DFT results

HSE06 hybrid DFT gives the (101̄0) facet of B8 BaO (13.0 Å film) an ionization energy of 2.41 eV. When BaO (Fm-3m) is measured, the ionisation energy is 5 eV (photoemission threshold).
r2SCAN meta-GGA predicts that the (100) surface of Sr2Pd2Ag (P4/mbm) (7.4 Å film) has a work function of 2.47 eV.
DFT (PBEsol) gives the (100) facet of Y₄InSe₃ (I4/mmm, No. 139) (11.6 Å film) a surface energy of 0.65 J/m2.
r2SCAN-L gives the (112̄0) facet of SrCu₂Sn (R3̄m, No. 166) (8.9 Å film) (remark: doubtful: it includes the strain energy of another functional's geometry) a surface energy of 0.80 J/m2.
vdW-DF2 predicts that In substituting for Sb in SrAgCu2Sb2 (P-3m1) (1 in 8) has a density of states within about 0.4 eV of the Fermi level of 0.351 states/eV per atom.
mBEEF predicts that the (010) surface of Cd2HgS2Se (Imm2) (4.2 Å film) has an electron affinity of 4.02 eV.
DFT (PBEsol) gives ThCr2Si2-type TbIr₂Si₂ a density of states within about 0.2 eV of the Fermi level of 1.423 states/eV per atom, a spin polarisation near the Fermi level of -75.13 % and a largest spin moment on one atom of 5.881 μB. Measurements on TbIr2Si2 (I4/mmm) find an ordered moment of 8.1 μB (I, for Tb).
DFT (PBEsol) gives the (100) facet of TiNiGe₂ (P4/nmm, No. 129) (5.5 Å film) a calculated band gap of 0.00 eV.
PET-OMat-S (machine-learned potential) gives Co₅NiCu (R3m, No. 160) a shear modulus (Hill average) of 87.94 GPa, a Young's modulus (Hill average) of 226.3 GPa, an elastic constant C11 of 329.6 GPa, an elastic constant C12 of 120.6 GPa, an elastic constant C13 of 86.62 GPa and an elastic constant C33 of 345.5 GPa.
PBE0+SOC gives HgGa₂Se₂ (C2/m, No. 12) (remark: doubtful: it relaxed to a cell whose proportions differ from the given one's by over 8%) a volume of 29.5 Å³/atom.
DFT (PBEsol) gives a substitutional cobalt impurity at the iron site in Fe₂Ni₇ (P6̄2m, No. 189) (1 in 6) a density of states within about 0.4 eV of the Fermi level of 1.107 states/eV per atom, a spin polarisation near the Fermi level of -54.63 %, a net spin moment of the cell of 28.07 μB and a largest spin moment on one atom of 2.697 μB.
HSE06 hybrid DFT gives a neutral Cm-on-Pt antisite in CmPt2 (Fd-3m) (24-atom cell) a density of states within about 0.4 eV of the Fermi level of 0.409 states/eV per atom, a spin polarisation near the Fermi level of 12.27 %, a net spin moment of the cell of 64.85 μB and a largest spin moment on one atom of 6.946 μB.
r2SCAN+rVV10 gives the (001) facet of SrNi₄P₂ (P4₂/mnm, No. 136) (5.2 Å film) (remark: doubtful) a density of states within about 0.2 eV of the Fermi level of 0.736 states/eV per atom.
HSE06 hybrid DFT gives Zn substituting for Al (site 2 of 3) in GaAl3N4 (P21) (1 in 12) (remark: doubtful: a missing or small moment may come from starting with too little spin, or none) a calculated widest gap near the Fermi level of 4.561 eV and a calculated gap between filled and empty levels of 0.000 eV. As measured, GaAl3N4 (alloy, P63mc) has a band gap of 5.2 eV (film, doped, 295 K, photoluminescence).
r2SCAN+rVV10 predicts that the (101) surface of Ba4Ga (I4/m) (11.6 Å film) has a density of states within about 0.2 eV of the Fermi level of 1.136 states/eV per atom.
r2SCAN meta-GGA gives the (100) facet of BaMgGa₃ (I4̄m2, No. 119) (9.0 Å film) a surface energy of 0.82 J/m2.
DFT (PBEsol) gives AgCu4F8 (C2/m) a density of states within about 0.4 eV of the Fermi level of 0.378 states/eV per atom, a spin polarisation near the Fermi level of -98.29 % and a largest spin moment on one atom of 0.570 μB.
PET-OMat-S (machine-learned potential) predicts that TiCuAl (P6̄m2, No. 187) has an elastic constant C44 of 66.47 GPa, a Poisson's ratio (Hill average) of 0.249, a longitudinal speed of sound in a polycrystal of 6.269 km/s, a transverse speed of sound in a polycrystal of 3.623 km/s and an elastic Debye temperature of 486.6 K.
r2SCAN meta-GGA predicts that the (100) facet of Ta₄AlGe (I422, No. 97) (9.4 Å film) has a surface energy of 2.84 J/m2.
DFT (PBEsol) predicts that the (110) surface of Ti8N3O2 (C2/m) (15.1 Å film) has a density of states within about 0.2 eV of the Fermi level of 0.752 states/eV per atom.
HSE06 hybrid DFT gives a substitutional niobium impurity at the osmium site in OsClBr₃ (Cc, No. 9) (1 in 6) (remark: doubtful: it includes the strain energy of another functional's geometry) a substitution energy of -4.26 eV.
MACE-MPA-0 (machine-learned potential) gives Ir₂CoNiRh₂Al₈ (Imm2, No. 44) a volume of 14.5 Å³/atom.
DFT-LDA gives the (100) facet of CaGa₄ (I4/mmm, No. 139) (8.6 Å film) a work function of 4.18 eV.
DD-PBE0 predicts that P substituting for O (3-fold site) in Pb3O4 (Pbam) (1 in 16) (remark: doubtful) has a net spin moment of the cell of 0.500 μB and a largest spin moment on one atom of 0.184 μB.